Computed values

Task: estimate the r²SCAN+rVV10+SOC result for Pb3Bi2Se6 (space group R-3m) (remark: doubtful: the gap is so narrow that the bands may be crossed or inverted).
Answer: computed bandgap 0.12 eV

Q: What does DFT-HSE06 give for BeZn3SeTeS2 (space group Pmm2)?
A: The computed bandgap is 2.04 eV.

Task: estimate the DFT-r2SCAN result for AlInO₃ (space group R3m, No. 160) (+0.5% [112̄0] uniaxial strain).
Answer: computed bandgap 2.87 eV

Q: What does rVV10 give for InS₆Sb₂Sc (space group R3m, No. 160)?
A: The computed bandgap is 0.70 eV.

Q: What does HSE03 give for FeNiPt₂ (space group P4/mmm, No. 123) (+1% biaxial strain parallel to (001))?
A: The computed bandgap is 0.00 eV.

Task: estimate the DFT-PBEsol result for K2ZnSe2 (space group Ibam).
Answer: computed bandgap 2.19 eV
In the lab, K2ZnSe2 (Ibam) shows a band gap of 3.4 eV (powder, diffuse reflectance).

Task: estimate the GW (G₀W₀@HSE06) result for antimony(III) bromide (space group P1̄, No. 2).
Answer: computed bandgap 3.46 eV

Task: estimate the r²SCANh result for HfMg₂O₄ (space group C2/m, No. 12).
Answer: computed bandgap 5.33 eV

Task: estimate the DFT-HSE06 result for N₃WY (space group P2₁/m, No. 11).
Answer: computed bandgap 2.34 eV

Q: What does GW (G₀W₀@r²SCAN) give for HfI₆V (space group C2/m, No. 12) (+0.75% biaxial strain parallel to (0001))?
A: The computed bandgap is 2.03 eV.

Task: estimate the DFT-HSE06 result for orthorhombic lanthanum orthotantalate (-1% [010] uniaxial strain).
Answer: computed bandgap 4.94 eV

Q: What does DFT (LDA) give for BBrClI (space group P2₁/m, No. 11) (at 3 GPa)?
A: The computed bandgap is 2.73 eV.